Calculated properties

When the (100) surface of W4Mo (space group C2/m) (6.4 Å film) is calculated with DFT (LDA), the vacuum work function is 4.16 eV. We ran r2SCAN+D3(BJ) on a sheet of trigonal ordered In0.5Ga0.5Se (space group P3m1, trigonal) (4 ML) and found that its calculated band gap is 0.93 eV. We ran DFT-PBE on a (100) film of Na2Au3 (t ≈ 7 Å, outermost Au atoms replaced with Pd) and found that its average nearest-neighbor distance is 2.779 Å, its vertical distance between the top and bottom atoms is 4.497 Å and its nearest-neighbour distance from a substitution site to the rest of the slab is 2.632 Å. When a neutral missing Y atom in trigonal YAgMg (space group P31m, trigonal) (27 atoms/cell) is calculated with DFT-PBEsol, the N(E) within ~0.4 eV of E_F is 0.817 states/eV per atom. We ran optB88-vdW on Zn3CdO4 (space group Pm-3m) and found that its θ_D from elastic constants is 463.6 K. We ran SevenNet-l3i5 (machine-learned potential) on monoclinic ordered Sn0.5Si0.5O2 (space group C2, monoclinic) and found that its volume is 19.9 Å³ per atom. When a neutral missing C atom (site 1 of 5) in 15R-carborundum (40 atoms/cell) is calculated with DFT-PBEsol, the avg. 1NN radial relaxation around the defect (+ outward, − inward) is 0.002 Å and the greatest distance moved by any host atom is 0.106 Å. When a sheet of monoclinic Bi2TeSe2 (space group C2/m, monoclinic) (1 monolayer) is calculated with PBE+D4, the energy of cleavage is 0.42 J/m². When monoclinic SnGe2O6 (space group C2/c, monoclinic) is calculated with revTPSS, the m_e* is 0.32 m_e. When Ag substituting for Na in Na2Ta4O11 (space group R-3c) (1 in 4) is calculated with HSE03, the calculated maximum bandgap in the neighbourhood of the Fermi energy is 4.238 eV and the calculated ε(lowest unoccupied) − ε(highest occupied) is 4.238 eV. As measured, undoped Na2Ta4O11 (R-3c) has a band gap of 4.1 eV (powder, UV-vis diffuse reflectance). When the monoclinic Pt2Pd3(100) surface (space group C2/m, monoclinic) (slab thickness = 4.0 Å) is calculated with WC (remark: doubtful: it includes the strain energy of another functional's geometry), the specific surface energy is 2.07 J/m². When a neutral N vacancy in Ta3CN2 (space group R32) (24-atom cell, from the pure elements) is calculated with DFT-r2SCAN, the formation energy is 4.05 eV. We ran DFT-PBEsol on cubic Ti4Ni3PtSi4 (space group P-43m, cubic) (remark: doubtful) and found that its hole effective mass m_h* harmonically averaged over directions is 0.920 m_e. When the θ-aluminum(III) oxide(100) surface (slab thickness = 11.6 Å) is calculated with DFT-PBE, the specific surface energy is 0.61 J/m². When Al2O3 (phase not stated) is measured, the mean surface energy is 0.905 J/m² (polycrystal). We ran DFT-HSE06 on a sheet of Cd2AsPO6 (remark: doubtful) and found that its ionisation energy is 8.41 eV. When the monoclinic InGaS3(010) surface (space group Cm, monoclinic) (slab thickness = 7.7 Å) is calculated with PBE+D3(BJ), the calculated band gap is 1.99 eV. Experimentally, bulk InGaS3 (P61) has a band gap of 2.73 eV (imaging spectroscopic ellipsometry). We ran DFT-PBE on a neutral missing Sn atom (site 2 of 2) in monoclinic HfSn2GeO8 (space group Pm, monoclinic) (24 atoms/cell) (remark: doubtful: the moment doesn't fit the electron count, so bands are partly filled on this k-mesh) and found that its total spin magnetic moment of the cell is 1.314 μB and its largest single-site spin moment (m_max) is 0.438 μB. When a neutral Th vacancy in ThPt2 (space group Fd-3m) (24-atom cell, Pt-rich) is calculated with DFT (LDA) (remark: doubtful: it includes the strain energy of another functional's geometry), the formation energy is -2.41 eV. When the rhombohedral Pb3Sn2S2Se3(11-20) surface (space group R-3m, rhombohedral) (slab thickness = 8.6 Å) is calculated with DFT-PBE, the electron affinity is 3.53 eV. We ran DFT-r2SCAN on the monoclinic ordered Ta0.75Nb0.25C(010) surface (space group C2/m, monoclinic) (slab thickness = 6.3 Å) and found that its average nearest-neighbor distance is 2.113 Å, its slab thickness between the outermost nuclei is 4.712 Å and its shortest interatomic distance d_min is 2.066 Å. We ran PW91 on the tetragonal Ni3Fe(100) surface (space group I4/mmm, tetragonal) (slab thickness = 5.2 Å) and found that its calculated band gap is 0.00 eV. We ran PBEsol+D3(BJ) on a neutral missing Te atom (next to 1 Bi and 2 Sb) in a sheet of Bi2InSbTe6 (20-atom supercell, elemental reference states) (remark: doubtful: it includes the strain energy of another functional's geometry) and found that its formation energy is 1.34 eV. When the (11-20) surface of Li3AgPCl (space group R3m) (10.6 Å film) is calculated with DFT-PBEsol, the average nearest-neighbor distance is 2.394 Å, the slab thickness between the outermost nuclei is 9.892 Å and the shortest interatomic distance d_min is 2.318 Å. When tetragonal LiSbSe2 (space group P4/nmm, tetragonal) is calculated with r2SCAN+D3(BJ) (remark: doubtful: it includes the strain energy of another functional's geometry), the E_f is -0.70 eV per atom. When neutral interstitial Li in trigonal SnPtSSe3 (space group P3m1, trigonal) (24 atoms/cell) is calculated with PBE+D3(BJ), the greatest distance moved by any host atom is 0.309 Å. When a N dopant on a C site (next to 6 Ta) in tetragonal ordered Ta0.8Nb0.2C (space group I4/mmm, tetragonal) (20% N-doped) is calculated with DFT-PBE, the unit-cell edge length a is 3.155 Å, the c is 22.42 Å, the average distance from the impurity site to the 6 nearest atoms is 2.246 Å and the change in average atomic volume is -0.696 %. We ran DFT-PBEsol on a sheet of ordered As2Se2.5S0.5 and found that its ionisation energy is 5.59 eV. We ran PBE+D3(BJ) on tetragonal ordered Al0.5Ga0.5P (space group P-4m2, tetragonal) and found that its volume is 20.5 Å³ per atom. We ran optB88-vdW on orthorhombic Zn5S2Se2Te (space group Imm2, orthorhombic) (remark: doubtful: it includes the strain energy of another functional's geometry) and found that its E_f is -0.71 eV per atom. When a neutral Mg vacancy (site 1 of 3) in Mg5CdO6 (space group C2/m) (24-atom cell) is calculated with DFT-PBEsol, the total spin magnetic moment of the cell is 2 μB and the largest single-site spin moment (m_max) is 0.303 μB. We ran DFT-r2SCAN on an Al dopant on a Ga site in A15 Nb3Ga (space group Pm-3n, cubic) (25% Al-doped) and found that its N(E) within ~0.4 eV of E_F is 1.193 states/eV per atom. We ran HSE06@PBE on a neutral missing O atom (site 4 of 6) in monoclinic ordered In0.5Ga1.5O3 (space group Cm, monoclinic) (30 atoms/cell) and found that its calculated maximum bandgap in the neighbourhood of the Fermi energy is 1.358 eV and its calculated ε(lowest unoccupied) − ε(highest occupied) is 1.358 eV. Experimentally, In0.5Ga1.5O3 (alloy) has a band gap of 4.55 eV (PLD film).